Calculations on tetragonal ordered Na0.4Li0.6F [I4/mmm, no. 139] (+3% biaxial strain in the (001) plane) with PBEsol yield a lattice constant a of 3.198 Å, a lattice parameter c of 20.71 Å, a crystal density of 2.538 g cm⁻³, a mean nearest-neighbour distance of 1.973 Å, a shortest Na–neighbor distance in the first coordination shell of 2.185 Å and a longest Na bond length in the first coordination shell of 2.357 Å.

With r2SCAN, we obtain for Sc2In3AlN6 [Pm] (-2% uniaxial strain along [100]) a lattice constant a of 5.409 Å, a lattice parameter b of 3.229 Å, a lattice parameter c of 7.875 Å, a crystal density of 6.584 g cm⁻³, a mean nearest-neighbour distance of 2.192 Å and a shortest N–neighbor distance in the first coordination shell of 2.110 Å.

Calculations on rutile SnO2 [P42/mnm] (started as rutile) with PBE yield a lattice constant a of 4.827 Å, a lattice parameter c of 3.238 Å, a crystal density of 6.633 g cm⁻³, a mean nearest-neighbour distance of 2.089 Å and a minimum distance from Sn to any other atom of 2.089 Å. In experiments on it, a = 4.737, c = 3.185 Å (tetragonal) and the density is 6950 kg/m³ (tetragonal, 293 K).

Calculations on Mo [Im-3m] with r2SCAN yield a lattice constant a of 3.155 Å, a crystal density of 10.15 g cm⁻³ and a mean nearest-neighbour distance of 2.732 Å. In experiments on Mo (Im-3m), a = 3.147 Å (body-centred cubic) and the density is 10.2 g/cm³ (cubic).

Calculations on orthorhombic Li4C2PN3 [Amm2, no. 38] (+2.4% uniaxial strain along [001]) with PBEsol yield a lattice constant a of 5.630 Å, a lattice parameter b of 5.570 Å, a lattice parameter c of 9.183 Å, a crystal density of 1.439 g cm⁻³, a mean nearest-neighbour distance of 1.611 Å and a shortest C–neighbor distance in the first coordination shell of 1.218 Å.

With LDA, we obtain for rhombohedral Pb3SiS8 [R-3m, no. 166] (-0.8% biaxial strain in the (0001) plane) a lattice constant a of 7.531 Å, a lattice parameter c of 16.83 Å, a crystal density of 5.460 g cm⁻³, a mean nearest-neighbour distance of 2.454 Å, a shortest Pb–neighbor distance in the first coordination shell of 2.662 Å and a longest Pb bond length in the first coordination shell of 2.664 Å.

With PBEsol, we obtain for Cd2SeTe [Cm] (-1% biaxial strain in the (001) plane) a lattice constant a of 22.85 Å, a lattice parameter b of 4.407 Å, a lattice parameter c of 7.331 Å, a crystal density of 5.821 g cm⁻³, a mean nearest-neighbour distance of 2.685 Å and a shortest Te–neighbor distance in the first coordination shell of 2.766 Å.

With PBE+D3(BJ), we obtain for trigonal Bi3Te2Se [P3m1, no. 156] (-1.5% uniaxial strain along [1-100]) a lattice constant a of 4.305 Å, a lattice parameter c of 23.50 Å, a crystal density of 8.383 g cm⁻³, a mean nearest-neighbour distance of 3.038 Å, a shortest Se–neighbor distance in the first coordination shell of 2.906 Å and a longest Se bond length in the first coordination shell of 3.097 Å.

With r2SCAN, we obtain for orthorhombic HfAg5Sn2 [Pmm2, no. 25] (-1% biaxial strain in the (100) plane) a lattice constant a of 4.752 Å, a lattice parameter b of 5.832 Å, a lattice parameter c of 5.555 Å, a crystal density of 10.30 g cm⁻³, a mean nearest-neighbour distance of 2.900 Å and a shortest Hf–neighbor distance in the first coordination shell of 2.932 Å.

With PBEsol, we obtain for SrHfNi2Sb2 [R3m] (-1% uniaxial strain along [1-100]) a lattice constant a of 4.292 Å, a lattice parameter c of 23.95 Å, a crystal density of 8.125 g cm⁻³, a mean nearest-neighbour distance of 2.586 Å, a shortest Ni–neighbor distance in the first coordination shell of 2.382 Å and a longest Ni bond length in the first coordination shell of 2.658 Å.

With PBE+U, we obtain for SbCrF7 [P21/m] a lattice constant a of 5.392 Å, a lattice parameter b of 8.504 Å, a lattice parameter c of 5.486 Å and an angle between the a and c axes of the conventional cell of 92.90 degrees.

Calculations on trigonal ordered In0.25Ga0.75Te0.5Se0.5 [P3m1, no. 156] (at 1 GPa) with PBE+D3(BJ) yield a lattice constant a of 3.969 Å, a lattice parameter c of 16.11 Å, a crystal density of 5.570 g cm⁻³, a mean nearest-neighbour distance of 2.569 Å, a shortest Ga–neighbor distance in the first coordination shell of 2.443 Å and a longest Ga bond length in the first coordination shell of 2.643 Å.

Calculations on tetragonal ordered InP0.8As0.2 [I-4m2, no. 119] (-1.5% biaxial strain in the (001) plane) with PBE yield a lattice constant a of 4.185 Å, a lattice parameter c of 30.45 Å, a crystal density of 4.814 g cm⁻³, a mean nearest-neighbour distance of 2.581 Å, a shortest In–neighbor distance in the first coordination shell of 2.574 Å and a longest In bond length in the first coordination shell of 2.639 Å.

With PBE, we obtain for MoRe [P3m1] (at 8 GPa) a lattice constant a of 2.755 Å, a lattice parameter c of 9.159 Å, a crystal density of 15.56 g cm⁻³, a mean nearest-neighbour distance of 2.726 Å, a shortest Mo–neighbor distance in the first coordination shell of 2.755 Å and a longest Mo bond length in the first coordination shell of 2.865 Å.

With PBE, we obtain for hexagonal Sc2AlBi3 [P-6m2, no. 187] a lattice constant a of 4.354 Å, a lattice parameter c of 10.19 Å, a crystal density of 7.382 g cm⁻³ and a mean nearest-neighbour distance of 3.013 Å.

Calculations on A-type yttrium sesquioxide (at 2.5 GPa) with PBE yield a lattice constant a of 3.655 Å, a lattice parameter c of 5.840 Å, a crystal density of 5.549 g cm⁻³, a mean nearest-neighbour distance of 2.270 Å, a shortest Y–neighbor distance in the first coordination shell of 2.196 Å and a longest Y bond length in the first coordination shell of 2.562 Å. Experiment gives Y2O3 (bcc, Ia-3) at ambient pressure a density of 5.03 g/cm³.

Calculations on tetragonal LuNbO2Se2 [P-4m2, no. 115] (at 8 GPa) with LDA yield a lattice constant a of 3.401 Å, a lattice parameter c of 8.630 Å, a crystal density of 7.616 g cm⁻³, a mean nearest-neighbour distance of 2.218 Å, a shortest Se–neighbor distance in the first coordination shell of 2.399 Å and a longest Se bond length in the first coordination shell of 2.399 Å.

With PBEsol, we obtain for Ba2FeMoSe6 [I4/m] (at 6 GPa) (remark: doubtful) a lattice constant a of 6.346 Å, a lattice parameter c of 11.13 Å, a crystal density of 6.667 g cm⁻³, a mean nearest-neighbour distance of 2.558 Å, a shortest Se–neighbor distance in the first coordination shell of 2.307 Å and a longest Se bond length in the first coordination shell of 2.654 Å.

Calculations on rhombohedral ScZnAlO4 [R3m, no. 160] (-0.75% biaxial strain in the (0001) plane) with LDA yield a lattice constant a of 3.165 Å, a lattice parameter c of 25.20 Å, a crystal density of 4.588 g cm⁻³, a mean nearest-neighbour distance of 1.905 Å, a shortest Zn–neighbor distance in the first coordination shell of 1.924 Å and a longest Zn bond length in the first coordination shell of 1.951 Å.

With PBE+D3(BJ), we obtain for NbW3SSe7 [P3m1] (-1% uniaxial strain along [1-100]) a lattice constant a of 3.274 Å, a lattice parameter c of 25.29 Å, a crystal density of 8.641 g cm⁻³, a mean nearest-neighbour distance of 2.522 Å, a shortest W–neighbor distance in the first coordination shell of 2.421 Å and a longest W bond length in the first coordination shell of 2.547 Å.

With r2SCAN, we obtain for rhombohedral ordered Ge0.75Si0.25O2 [R-3, no. 148] a lattice constant a of 6.509 Å, a lattice parameter c of 8.148 Å, a crystal density of 6.232 g cm⁻³, a mean nearest-neighbour distance of 1.844 Å, a shortest Ge–neighbor distance in the first coordination shell of 1.884 Å and a longest Ge bond length in the first coordination shell of 1.950 Å.

With PBEsol, we obtain for tetragonal AgNi [P4/mmm, no. 123] (-1.2% uniaxial strain along [001]) a lattice constant a of 2.709 Å, a lattice parameter c of 3.657 Å, a crystal density of 10.31 g cm⁻³, a mean nearest-neighbour distance of 2.648 Å, a shortest Ni–neighbor distance in the first coordination shell of 2.648 Å and a longest Ni bond length in the first coordination shell of 2.709 Å.

Calculations on monoclinic ordered Hf0.75Zr0.25S1.25Se0.75 [Cm, no. 8] (+0.5% biaxial strain in the (100) plane) with r2SCAN+D3(BJ) yield a lattice constant a of 24.89 Å, a lattice parameter b of 3.703 Å, a lattice parameter c of 6.408 Å, a crystal density of 5.951 g cm⁻³, a mean nearest-neighbour distance of 2.577 Å and a shortest Zr–neighbor distance in the first coordination shell of 2.559 Å.

With PBE, we obtain for monoclinic ordered Ba0.5Sr0.5TiO3 [Pm, no. 6] a lattice constant a of 3.968 Å, a lattice parameter b of 5.669 Å, a lattice parameter c of 5.702 Å, a crystal density of 5.394 g cm⁻³, a mean nearest-neighbour distance of 2.046 Å and an angle between the a and c axes of the conventional cell of 90.25 degrees.

With PBE, we obtain for monoclinic Pb2HfGeN4 [Cm, no. 8] (+2% uniaxial strain along [100]) a lattice constant a of 9.958 Å, a lattice parameter b of 5.980 Å, a lattice parameter c of 5.454 Å, a crystal density of 8.827 g cm⁻³, a mean nearest-neighbour distance of 2.034 Å and a shortest Hf–neighbor distance in the first coordination shell of 2.033 Å.

With PBE, we obtain for monoclinic ordered Ta0.25Nb0.75N [Pm, no. 6] (+0.5% uniaxial strain along [010]) a lattice constant a of 5.643 Å, a lattice parameter b of 3.240 Å, a lattice parameter c of 5.726 Å, a crystal density of 8.180 g cm⁻³ and a mean nearest-neighbour distance of 2.053 Å.

Calculations on trigonal ordered Cd0.5Zn0.5S0.5Se0.5 [P3m1, no. 156] (-1.5% biaxial strain in the (11-20) plane) with r2SCAN yield a lattice constant a of 4.031 Å, a lattice parameter c of 13.28 Å, a crystal density of 5.057 g cm⁻³, a mean nearest-neighbour distance of 2.427 Å, a shortest Cd–neighbor distance in the first coordination shell of 2.510 Å and a longest Cd bond length in the first coordination shell of 2.618 Å.

With PBEsol, we obtain for orthorhombic Sr2CaF6 [Immm, no. 71] (+1.2% biaxial strain in the (001) plane) a lattice constant a of 4.046 Å, a lattice parameter b of 5.725 Å, a lattice parameter c of 11.83 Å, a crystal density of 3.991 g cm⁻³, a mean nearest-neighbour distance of 2.404 Å and a shortest F–neighbor distance in the first coordination shell of 2.366 Å.

With rev-vdW-DF2, we obtain for monoclinic ordered Sn0.5Ge0.5O [Cm, no. 8] a lattice constant a of 4.949 Å, a lattice parameter b of 4.592 Å, a lattice parameter c of 11.67 Å, a crystal density of 5.598 g cm⁻³, a mean nearest-neighbour distance of 2.055 Å and an angle between the a and c axes of the conventional cell of 91.49 degrees.

Calculations on monoclinic magnesium metasilicate [C2/m, no. 12] (+2% biaxial strain in the (001) plane) with PBEsol yield a lattice constant a of 10.90 Å, a lattice parameter b of 2.857 Å, a lattice parameter c of 6.251 Å, a crystal density of 3.555 g cm⁻³, a mean nearest-neighbour distance of 1.779 Å and a shortest Si–neighbor distance in the first coordination shell of 1.631 Å. In the lab, unstrained MgSiO3 (phase not stated) shows a density of 3.19 g/cm³ (monoclinic).

With PBE+U, we obtain for monoclinic Na3Ag2V2F13 [C2/m, no. 12] a lattice constant a of 11.35 Å, a lattice parameter b of 5.550 Å, a lattice parameter c of 8.440 Å and an angle between the a and c axes of the conventional cell of 95.70 degrees.

With PBEsol, we obtain for monoclinic GaAl5P2Sb4 [Cm, no. 8] a lattice constant a of 15.48 Å, a lattice parameter b of 4.179 Å, a lattice parameter c of 10.02 Å, a crystal density of 4.015 g cm⁻³, a mean nearest-neighbour distance of 2.517 Å and an angle between the a and c axes of the conventional cell of 105.9 degrees.